Computed values

With Stillinger-Weber (force field), we obtain for an ultrathin sheet of Mo1 Se1 Te1 (+1.2% biaxial strain in its plane) a lowest Γ-point phonon frequency excluding acoustic modes (imaginary reported as negative) of 136.4 cm⁻¹.
Calculations on Al1 In2 N2 Sb1 (Imm2) with PBE+D3 yield an average volume per atom of 19.1 Å3/atom.
With GFN1-xTB (tight binding), we obtain for 2H-WSSe (-2% biaxial strain in the (0001) plane) (remark: doubtful) a hole effective mass m_h* harmonically averaged over directions of 0.824 m0.
With DFT (PBEsol), we obtain for Bi1 Cl6 Cu1 Rb2 (Fm-3m) a hole effective mass m_h* harmonically averaged over directions of 0.429 m0.
As measured, unstrained PtSe2 (P-3m1) has a volume of 20.18 Å³/atom (diffraction). With rev-vdW-DF2, we obtain for CdI2-type PtSe2 (-1% uniaxial strain along [0001]) an average volume per atom of 20.9 Å3/atom.
Calculations on Al1 Ga3 N4 (P-43m) (-0.8% biaxial strain in the (001) plane) with PET-MAD-S 1.6+D3(BJ) (machine-learned potential) (remark: without LO-TO splitting) yield a highest optical phonon frequency at Γ of 723 cm⁻¹.
With WC, we obtain for Al1 O3 Y1 (R-3c) a hole effective mass m_h* harmonically averaged over directions of 0.930 m0.
With DFT (PBE), we obtain for Mo1 Ru1 (P4/mmm) (remark: without LO-TO splitting) a highest optical phonon frequency at Γ of 206 cm⁻¹.